Computed values

## Zn3S2Te (space group R3m)
r2SCAN meta-GGA results
lattice constant a: 3.986 angstrom
length of lattice vector c: 29.40 angstrom

## LaTaO4 (space group Cmc21)
r2SCAN meta-GGA results
lattice constant a: 3.952 angstrom
unit cell dimension b: 14.71 angstrom
length of lattice vector c: 5.649 angstrom
observed: a = 3.935, b = 14.757, c = 5.633 Å (diffraction, on the paper's own axes)

## W2P3 (space group C2/m), Se substituting for P (site 1 of 3), 1 in 18
r2SCAN meta-GGA results
lattice constant a: 12.83 angstrom
unit cell dimension b: 3.227 angstrom
length of lattice vector c: 9.274 angstrom
average bond length at the dopant site (4 nearest neighbors): 2.500 angstrom
relative change in volume per atom: 1.253 %

## Ga8 In2 P5 Sb5 (space group Cm)
r2SCAN meta-GGA results
lattice constant a: 34.11 angstrom
unit cell dimension b: 4.162 angstrom
length of lattice vector c: 7.215 angstrom

## La2ZnGa2 (space group C2/m)
r2SCAN meta-GGA results
lattice constant a: 10.89 angstrom
unit cell dimension b: 4.643 angstrom
length of lattice vector c: 11.14 angstrom
crystal density: 6.506 g/cm³
avg. NN distance r_NN: 2.856 angstrom
conventional unit cell angle β: 119.0 degrees

## Ca2AlBiO6 (space group P21/c)
r2SCAN meta-GGA results
lattice constant a: 5.437 angstrom
unit cell dimension b: 5.564 angstrom
length of lattice vector c: 9.444 angstrom

## La1 Pd2 Rh1 Sn3 Y2 (space group Amm2)
r2SCAN meta-GGA results
lattice constant a: 4.056 angstrom
unit cell dimension b: 13.07 angstrom
length of lattice vector c: 7.564 angstrom
crystal density: 8.191 g/cm³
avg. NN distance r_NN: 2.868 angstrom
shortest interatomic distance d_min: 2.736 angstrom

## S1 Te5 Zn6 (space group Pm)
r2SCAN meta-GGA results
lattice constant a: 7.344 angstrom
unit cell dimension b: 4.247 angstrom
length of lattice vector c: 10.37 angstrom

## CsSnSbBr6 (space group P312)
DFT (PBEsol) results
lattice constant a: 7.434 angstrom
length of lattice vector c: 7.932 angstrom
crystal density: 3.730 g/cm³
avg. NN distance r_NN: 2.912 angstrom
shortest interatomic distance d_min: 2.808 angstrom

## WTi2Si2C5 (space group R3m), N substituting for C (site 5 of 5), 20% N
r2SCAN meta-GGA results
lattice constant a: 3.138 angstrom
length of lattice vector c: 41.20 angstrom
average bond length at the dopant site (4 nearest neighbors): 2.041 angstrom
relative change in volume per atom: -1.961 %

## InGeS3, Cd substituting for In in a sheet, 1 in 8
r2SCAN meta-GGA results
lattice constant a: 6.329 angstrom
out-of-plane distance between the outermost atoms: 3.444 angstrom
average bond length at the dopant site (6 nearest neighbors): 2.738 angstrom
relative change in area per atom: 0.214 %

## Au2 Ca2 P1 Sb1 (space group P3m1), Bi replacing Sb, 1 in 9
r2SCAN meta-GGA results
lattice constant a: 4.482 angstrom
length of lattice vector c: 8.050 angstrom
average bond length at the dopant site (3 nearest neighbors): 2.699 angstrom
relative change in volume per atom: 0.292 %

## Zr3Ti3V4Si6 (space group Amm2)
r2SCAN meta-GGA results
lattice constant a: 5.044 angstrom
unit cell dimension b: 13.00 angstrom
length of lattice vector c: 7.495 angstrom

## Au9 Cu1 In2 (space group P4/mmm)
r2SCAN meta-GGA results
lattice constant a: 4.141 angstrom
length of lattice vector c: 12.34 angstrom

## In2 N1 Ni6 (space group P4/mmm)
r2SCAN meta-GGA results
lattice constant a: 3.778 angstrom
length of lattice vector c: 7.533 angstrom

## Mg1 Pt4 Sc1 Si2 (space group Amm2), Pd replacing Pt (site 2 of 2), 1 in 12
r2SCAN meta-GGA results
lattice constant a: 7.018 angstrom
unit cell dimension b: 3.532 angstrom
length of lattice vector c: 10.12 angstrom
average bond length at the dopant site (3 nearest neighbors): 2.488 angstrom
relative change in volume per atom: -0.038 %

## Bi4 Sb2 Se1 Te8 (space group P3m1)
r2SCAN+D3(BJ) results
lattice constant a: 4.330 angstrom
length of lattice vector c: 30.92 angstrom

## zircon-type ZrSiO4, Rh replacing Si, 12.5% Rh
HSE06 hybrid DFT results
lattice constant a: 6.630 angstrom
length of lattice vector c: 6.052 angstrom
average bond length at the dopant site (4 nearest neighbors): 1.840 angstrom
relative change in volume per atom: 1.825 %

## Si4GeSn3 (space group P3m1), In substituting for Sn (site 1 of 3), 16.7% In
r2SCAN meta-GGA results
lattice constant a: 4.146 angstrom
length of lattice vector c: 13.80 angstrom
average bond length at the dopant site (4 nearest neighbors): 2.607 angstrom
relative change in volume per atom: -0.020 %

## Au3 Se4 V1 (space group P-43m)
HSE06 hybrid DFT results
lattice constant a: 6.055 angstrom
crystal density: 7.165 g/cm³
avg. NN distance r_NN: 2.450 angstrom
mean bond length at the Au site for 4-fold coordination: 2.553 angstrom

## Be1 Hg3 S4 (space group P1), In replacing Hg (site 3 of 3), 1 in 12
r2SCAN meta-GGA results
lattice constant a: 3.947 angstrom
unit cell dimension b: 6.954 angstrom
length of lattice vector c: 6.997 angstrom
average bond length at the dopant site (4 nearest neighbors): 2.479 angstrom
relative change in volume per atom: 0.936 %

## ordered Si0.5Ge0.375Sn0.125 (space group C2), Sb replacing Sn, 1 in 6
r2SCAN meta-GGA results
lattice constant a: 8.044 angstrom
unit cell dimension b: 11.36 angstrom
length of lattice vector c: 3.986 angstrom
average bond length at the dopant site (4 nearest neighbors): 2.575 angstrom
relative change in volume per atom: -0.008 %

## Co1 Cs1 K2 O2 (space group I4/mmm)
r2SCAN meta-GGA results
lattice constant a: 5.268 angstrom
length of lattice vector c: 9.721 angstrom

## B2 Ir5 Sc2 V1 (space group P4/mbm), C replacing B, 1 in 8
r2SCAN meta-GGA results
lattice constant a: 9.319 angstrom
length of lattice vector c: 3.097 angstrom
average bond length at the dopant site (6 nearest neighbors): 2.195 angstrom
relative change in volume per atom: -0.067 %

## Ag2 O4 Si1 Zn1 (space group Pc)
r2SCAN meta-GGA results
lattice constant a: 5.484 angstrom
unit cell dimension b: 5.448 angstrom
length of lattice vector c: 8.792 angstrom
observed: a = 5.42 Å (powder X-ray diffraction, on the paper's own axes)

## Cu2 Si1 Te4 (space group P-42m)
r2SCAN meta-GGA results
lattice constant a: 5.952 angstrom
length of lattice vector c: 5.471 angstrom

## Ba5Sb4 (space group P21/c)
DFT (PBEsol) results
lattice constant a: 9.865 angstrom
unit cell dimension b: 9.006 angstrom
length of lattice vector c: 8.966 angstrom

## Ag2 Cd1 S4 Si1 (space group Pmn21), Cu replacing Cd, 1 in 4
r2SCAN meta-GGA results
lattice constant a: 7.523 angstrom
unit cell dimension b: 7.031 angstrom
length of lattice vector c: 6.552 angstrom
average bond length at the dopant site (4 nearest neighbors): 2.322 angstrom
relative change in volume per atom: -2.630 %

## Hf2Nb2WC5 (space group R3m), B substituting for C (next to 3 Hf and 3 W), 1 in 20
r2SCAN meta-GGA results
lattice constant a: 3.199 angstrom
length of lattice vector c: 39.12 angstrom
average bond length at the dopant site (6 nearest neighbors): 2.300 angstrom
relative change in volume per atom: 0.475 %

## A15 Ta3Au (space group Pm-3n)
r2SCAN meta-GGA results
lattice constant a: 5.210 angstrom
crystal density: 17.38 g/cm³
avg. NN distance r_NN: 2.682 angstrom
mean bond length at the Au site for 12-fold coordination: 2.912 angstrom
observed: a = 5.22 Å (diffraction)

## As4 Ga3 In3 Sb2 (space group Pm)
r2SCAN meta-GGA results
lattice constant a: 7.407 angstrom
unit cell dimension b: 4.266 angstrom
length of lattice vector c: 10.50 angstrom

## CdZn2S2Se (space group Cm)
r2SCAN meta-GGA results
lattice constant a: 6.895 angstrom
unit cell dimension b: 3.981 angstrom
length of lattice vector c: 19.81 angstrom